r2SCAN run on Cs₃K₂AuBi₂ intermetallic in No. 166 finished: E_f = -0.57 eV/atom
r2SCAN run on HfTiNi₂Cu₂In₂ in No. 115, ordered, space group P4̄m2, 33% unlike pairs finished: a = 4.499 Å, lattice constant c = 6.148 Å, volumetric mass density = 9.347 g/cc, mean distance to the closest neighbouring atom = 2.654 Å
r2SCAN+SOC run on Lu₈O₈H₇F in No. 160, under 15 GPa finished: calculated minimum direct band gap = 3.379 eV
GAM run on GaSb₂Se in No. 160, +1.8% [0001]/[112̄0] shear strain finished: calculated energy gap = 0.00 eV
PBEsol+SOC run on TbNi₄Au intermetallic in No. 216 finished: magnetization M = 1.12 μ_B/atom
PBEsol run on cubic indium digermanate finished: mean atomic volume = 10.5 A^3/atom [lab value: In2Ge2O7 (C2/m): volume 12.73 Å³/atom (300 K, diffraction)]
r2SCAN-L run on alpha-molybdenum diboride in No. 191, biaxial ε∥ = -1.5%, (112̄0) plane finished: density of states N(E) averaged over approximately EF ± 0.2 eV = 0.497 states/eV per atom, average electron speed at the Fermi level = 6.388 10⁵ m/s, strain energy per atom = 8.338 meV per atom, mean in-plane normal stress in the tension-positive convention = -9.822 GPa
PBEsol run on In₅Ga₃As₈ (indium gallium arsenide) in No. 6 finished: calculated energy gap = 0.00 eV